## Ga6N5P (space group P3m1)
SCAN results
density of states within about 0.4 eV of the Fermi energy: 0.037 states/eV per atom

## α-sodium iridate
rSCAN results
density of states within about 0.4 eV of the Fermi energy: 0.350 states/eV per atom
DOS spin polarization near EF: -70.03 %
max. atomic spin moment ms: 0.609 Bohr magnetons
experiment: ordered moment 0.22 μB (single crystal, for Ir, single-crystal neutron diffraction)

## Ti3SeS2 (space group P-6m2), +1% [0001] uniaxial strain
PBE results
strain energy Es: 1.113 meV/atom
σ (uniaxial, tension positive): 2.439 GPa

## niobium dicarbide (space group P6/mmm), in the NbB2 lattice
PET-OMAD-S (machine-learned potential) results
lowest zone-center optical phonon frequency (negative if imaginary): -524.9 cm⁻¹

## Al2PSb (space group R3m)
RPBE results
calculated min. direct gap: 0.444 eV

## bcc strontium, +0.8% (001) biaxial strain
PBEsol results
density of states within about 0.2 eV of the Fermi energy: 1.134 states/eV per atom
strain energy Es: 0.076 meV/atom
direction-averaged in-plane stress σip (positive for tension): 0.066 GPa

## MgZnO2 (space group R3m), -1.6% biaxial strain in the (0001) plane
HSE06@PBE results
calculated min. direct gap: 3.498 eV
experiment: MgZnO2 (alloy, P63mc): band gap 4.5 eV (film)

## Co8NbAl2Ti (space group P3m1)
PBEsol results
volume: 11.7 Å^3/atom

## MnAgRb2F6 (space group Fm-3m)
optB86b-vdW results
density of states within about 0.2 eV of the Fermi energy: 0.219 states/eV per atom
DOS spin polarization near EF: 100 %
max. atomic spin moment ms: 3.718 Bohr magnetons

## PbHfSr2O6 (space group Fm-3m)
r2SCAN results
calculated VBM–CBM gap: 3.01 eV

## AlIn3P4 (space group Pm), in the In3AlAs4 lattice
rev-vdW-DF2 results
calculated VBM–CBM gap: 0.42 eV
experiment: AlIn3P4 (alloy, P63mc): band gap 2.05 eV (nanostructure, 300 K, cathodoluminescence)

## Ga2TeSe, freestanding sheet
HSE06 results
remark: doubtful
ionization potential: 5.84 eV

## cesium dichloroiodide (space group R-3m), applied [0001]–[1-100] shear of +3%
PBE+D3 results
lowest zone-center optical phonon frequency (negative if imaginary): 49.78 cm⁻¹

## Ni2CaP2 (space group I4/mmm)
PBEsol results
calculated VBM–CBM gap: 0.00 eV

## Al6GaBAs8 (space group P-42m)
PET-OMAD-S (machine-learned potential) results
remark: without LO-TO splitting
ω_max(Γ): 536 cm⁻¹

## Sc4In3N7 (space group R-3m), R-3m order with 29% unlike pairs
WC results
ΔHf: -1.32 eV per atom

## Nb3Ag2S6Te (space group Amm2), -3% (001) biaxial strain
PBEsol results
density of states within about 0.4 eV of the Fermi energy: 0.374 states/eV per atom
strain energy Es: 26.94 meV/atom
direction-averaged in-plane stress σip (positive for tension): -7.787 GPa

## AlCuOSe (space group R3m)
PBE+D3(BJ) results
cell length a: 3.079 Å
c: 21.55 Å
theoretical density: 5.221 g/cc
mean distance to the closest neighbouring atom: 2.186 Å

## ZnCd5O6 (space group P-3m1), P = 20 GPa
RPBE+D3 results
calculated VBM–CBM gap: 0.00 eV
experiment: ZnCd5O6 (alloy, Fm-3m): optical gap 2.88 eV (film, optical absorption)

## ZrSi7C8 (space group Pm)
TPSS results
remark: doubtful: it includes the strain energy of another functional's geometry
ΔHf: -0.24 eV per atom

## CdHgZn2Te4 (space group Cm), +3% uniaxial strain along [010]
PBE+D3(BJ) results
direction-averaged hole mass mh (harmonic mean): 0.087 m₀

## GeSi4C (space group Imm2)
GFN1-xTB (tight binding) results
lowest zone-center optical phonon frequency (negative if imaginary): 95.83 cm⁻¹

## tungsten triselenide (space group Pm-3m)
PW91 results
remark: doubtful: it includes the strain energy of another functional's geometry
ΔE (vs. P4/ncc phase): 321.1 meV/atom

## MoReS2Se2 (space group P3m1)
PBE+D3(BJ) results
DOS at the Fermi level: 0.517 states/eV per atom